First-principles data

LiLaSnP2 (space group R3m) by r2SCAN meta-GGA → calculated bandgap energy 0.09 eV
rhombohedral Ba2PbTeO6 (space group R-3, rhombohedral) by HSE06 hybrid DFT → calculated bandgap energy 3.06 eV
NaAuTe2 (space group P4/mbm) by r2SCAN+rVV10 → calculated bandgap energy 0.38 eV
triclinic TlMnO2 (space group P-1, triclinic) by DFT (PBEsol) → calculated bandgap energy 0.59 eV
half-Heusler LiCdSb, start: HSE06 by GW (G0W0 from HSE06) → calculated bandgap energy 1.15 eV
CsCuHfSe3 (space group Cmcm) by HSE06 hybrid DFT → calculated bandgap energy 1.14 eV [experiment: band gap = 1.2 eV (powder, diffuse reflectance)]
monoclinic CsBHBr3 (space group P21/c, monoclinic) by HSE06+D3 → calculated bandgap energy 6.02 eV
Ra2BaBr6 (space group P-62m) by HSE06 hybrid DFT → calculated bandgap energy 4.94 eV